{"formula": "ordered InSe0.5S0.5", "sg": "R3m", "xc": "HSE06@PBE", "calculated E_gap [eV]": 0.94}
{"formula": "NbO2", "sg": "P4_2/mnm", "case": "cell parameters taken from TiO2", "xc": "DFT (PBEsol)", "density of states within about 0.2 eV of the Fermi energy [states/eV per atom]": 0.598}
{"formula": "LuF3", "sg": "P-3m1", "expt.": "LuF3 (Pnma): electronic permittivity = 2.453 (along c, 295 K, polarized infrared reflectance), refractive index = 1.525 (at 589 nm)", "xc": "DFT (PBE)", "frequency of the lowest Γ-point optical mode (negative values denote imaginary frequencies) [cm^-1]": 139.2, "direction-averaged optical dielectric constant": 2.362, "mean long-wavelength refractive index": 1.537, "refractive index difference n_e − n_o": -0.003}
{"formula": "ZrMo2O8", "sg": "C2/c", "case": "-1.5% (010) biaxial strain", "xc": "DFT (PBE)", "average electron effective mass [m0]": 1.75}
{"formula": "ordered AgGa0.5Al0.5O2", "sg": "P-3m1", "xc": "SevenNet-l3i5 (machine-learned potential)", "bulk modulus B [GPa]": 145}
{"formula": "NbCrAlC", "sg": "P-6m2", "xc": "DFT (PBEsol)", "volume [Å^3/atom]": 12.6}
{"formula": "VNbO5", "sg": "Pm", "case": "+1.6% (001) biaxial strain", "xc": "DFT (r2SCAN)", "hole effective mass m_h* harmonically averaged over directions [m0]": 2.042}
{"formula": "YGe2SbTe5", "sg": "P3m1", "case": "cell parameters taken from ScGe2SbTe5", "xc": "rVV10", "bulk modulus B [GPa]": 48}
{"formula": "MoReSe4", "sg": "P-6m2", "xc": "rev-vdW-DF2", "heat of formation [eV/atom]": -0.37}
{"formula": "Ga2SeS", "case": "sheet, +2% biaxial strain in its plane", "xc": "PET-OMat-S (machine-learned potential)", "remark": "without LO-TO splitting", "top zone-centre optical mode [cm^-1]": 308}
{"formula": "Gd3Ru2IrGa8", "sg": "Immm", "xc": "PBE+U", "unit-cell edge length a [Å]": 4.236, "lattice parameter b [Å]": 9.793, "lattice constant c [Å]": 12.61}
{"formula": "ordered Ga0.5Al0.5N", "sg": "P3m1", "case": "+3% (0001) biaxial strain", "xc": "PET-OMat-S (machine-learned potential)", "strain energy E_s [meV atom⁻¹]": 24.88, "mean in-plane stress (negative in compression) [GPa]": 11.28}
{"formula": "NiPd", "sg": "Pm-3m", "xc": "DFT-LDA", "remark": "doubtful: the k-mesh, or the interpolation on it, may be too coarse", "ΔE relative to P4/mmm [meV atom⁻¹]": 35.22}
{"formula": "HfSnTiN3", "sg": "P3m1", "xc": "DFT (PBE)", "density of states within about 0.2 eV of the Fermi energy [states/eV per atom]": 0.096, "orientationally averaged unscreened plasma frequency [eV]": 3.754, "free-carrier plasma energy in the ab plane [eV]": 4.583, "bare c-axis plasma frequency ω_p,c [eV]": 0.517, "direction-averaged resistivity scaling figure of merit (ρ_0λ) [10⁻¹⁶ Ω m²]": 31.50, "basal-plane resistivity scaling figure of merit (ρ_0λ) [10⁻¹⁶ Ω m²]": 21.15}
{"formula": "CeOS", "sg": "F-43m", "xc": "hybrid DFT (HSE06)", "calculated E_g (direct) [eV]": 2.532}
{"formula": "BaMnSe2", "sg": "R-3m", "case": "under 6 GPa", "xc": "DFT (PBE)", "calculated E_gap [eV]": 0.00}
{"formula": "antifluorite Rb2Se", "sg": "Fm-3m", "xc": "WC", "calculated E_gap [eV]": 1.82}
{"formula": "CsTlIF2", "sg": "Imm2", "xc": "PET-MAD-S 1.6 (machine-learned potential)", "frequency of the lowest Γ-point optical mode (negative values denote imaginary frequencies) [cm^-1]": -28.80}
{"formula": "CaF2-type CoSi2", "expt.": "volume = 12.87 Å³/atom (diffraction)", "xc": "DFT (PBE)", "volume [Å^3/atom]": 12.8}
{"formula": "ordered Ba0.5Sr0.5HfO3", "sg": "Imm2", "case": "under 10 GPa", "xc": "PET-OMAD-S (machine-learned potential)", "volume [Å^3/atom]": 13.1}
{"formula": "Na3AuO3", "sg": "P4_2/mnm", "xc": "SevenNet-l3i5 (machine-learned potential)", "volume [Å^3/atom]": 15.0}
{"formula": "ordered Sn0.5Ge0.5Se0.25Te0.75", "sg": "Cm", "case": "-0.75% uniaxial strain parallel to [001]", "xc": "DFT (PBE)", "remark": "doubtful: the gap is so narrow that the bands may be inverted", "hole effective mass m_h* harmonically averaged over directions [m0]": 0.291}
{"formula": "Cs2PbSnI6", "sg": "P4/m", "case": "-2.4% (001) biaxial strain", "xc": "DFT (PBE)", "hole effective mass m_h* harmonically averaged over directions [m0]": 0.111}
{"formula": "Ba2Ni5Ge4", "sg": "C2/m", "case": "+1.6% biaxial strain in the (010) plane", "xc": "DFT (r2SCAN)", "calculated E_gap [eV]": 0.00}
{"formula": "MgS2", "sg": "R-3m", "case": "initial symmetry R-3m", "xc": "revPBE+D4", "frequency of the lowest Γ-point optical mode (negative values denote imaginary frequencies) [cm^-1]": 169.8}
{"formula": "smithsonite (ZnCO3)", "case": "-3% (10-10) biaxial strain", "xc": "GW (G0W0@PBE)", "calculated E_gap [eV]": 6.11}
{"formula": "SmCo4B4", "sg": "P4_2/n", "expt.": "a = 7.037, c = 3.824 Å (298 K)", "xc": "DFT (PBE)", "unit-cell edge length a [Å]": 7.009, "lattice constant c [Å]": 3.798}
{"formula": "RuCu3", "sg": "Cmmm", "xc": "PET-OMat-S (machine-learned potential)", "bulk modulus B [GPa]": 175}
{"formula": "ordered Sn0.5Ge0.5O2", "sg": "P2_1/c", "case": "+0.5% (001) biaxial strain", "xc": "revPBE+D3", "average electron effective mass [m0]": 0.17}
{"formula": "TiPtSe2Te2", "sg": "P3m1", "case": "-0.75% (0001) biaxial strain", "xc": "PBE+D3(BJ)", "volume [Å^3/atom]": 22.7}
{"formula": "B2 TiRu", "case": "+2.4% uniaxial deformation along [110], cell otherwise fixed", "xc": "DFT (PBE)", "remark": "without LO-TO splitting", "top zone-centre optical mode [cm^-1]": 214}
{"formula": "Zn4S3Te", "sg": "Cm", "case": "-1% biaxial strain in the (001) plane", "xc": "DFT (PBE)", "calculated E_gap [eV]": 0.70}